We ran PBEsol on TaSiC2 (P3m1) (P3m1 order with 38% unlike pairs) and found that its volume is 12 Å³ per atom.
When YbC6 (P63/mmc) is calculated with PBEsol, the volume is 10 Å³ per atom.
When RuNi (R-3m) is calculated with PET-OMat-S (machine-learned potential), the volume is 12 Å³ per atom.
When tetragonal Zr3Nb2C5 (#139) is calculated with PET-MAD-S 1.6 (machine-learned potential), the volume is 12 Å³ per atom.
We ran PBEsol on PbSnS2 (Cm) (-1.5% biaxial strain in the (010) plane) and found that its volume is 24 Å³ per atom.
When Sn2SSe3 (P3m1) is calculated with PBE+D3(BJ), the volume is 24 Å³ per atom.
We ran PBEsol on aktashite (Cu6Hg3As4S12) and found that its volume is 20 Å³ per atom. Measurements on Cu6Hg3As4S12 (R3) find a volume of 20.31 Å³/atom (diffraction).
When rhombohedral Pt3TeO6 (#146) is calculated with PBEsol, the volume is 13 Å³ per atom.